## Mg5Pd3Zn3Zr (Imm2, No. 44)
DFT-PBEsol results
theoretical E_gap: 0.00 eV

## CuAgIn2S2Se2 (P1)
GW (G0W0@r2SCAN) results
theoretical E_gap: 0.48 eV

## NbNi2Zn3 (P4/mmm)
HSE12s results
theoretical E_gap: 0.00 eV

## Fe2MnNi (I4/mmm, No. 139)
HSE12s results
theoretical E_gap: 0.00 eV

## Mo3As (Pm-3n), on the lattice of Nb3As
DFT-HSE06 results
theoretical E_gap: 0.00 eV

## EuOH (R-3m), -3% biaxial strain in the (0001) plane
DFT-HSE06 results
theoretical E_gap: 2.49 eV

## ScFeCo2C (P4/mmm)
DFT-PBEsol results
theoretical E_gap: 0.00 eV

## high-pressure clinoenstatite (MgSiO3) (C2/c), at 8 GPa
DFT-HSE06 results
theoretical E_gap: 6.95 eV
experiment: MgSiO3 (enstatite, Pbca) at ambient pressure: band gap 8.8 eV (300 K, normal-incidence specular reflectance)

## Mo4TaW3 (Pmmm, No. 47)
rSCAN results
theoretical E_gap: 0.00 eV

## In2S3 (C2/m, No. 12)
rVV10 results
theoretical E_gap: 0.31 eV
experiment: In2S3 (I41/amd): band gap 2.12 eV (powder, optical characterisation)

## dhcp Pd (P63/mmc), +1.6% uniaxial strain along [11-20], other dimensions held
DFT-r2SCAN results
theoretical E_gap: 0.00 eV
experiment: unstrained Pd (phase not stated): band gap 0 eV (a metal, no gap)

## Mg4SnSe2Te3 (R3m), +2% biaxial strain in the (0001) plane
DFT-PBEsol results
theoretical E_gap: 0.00 eV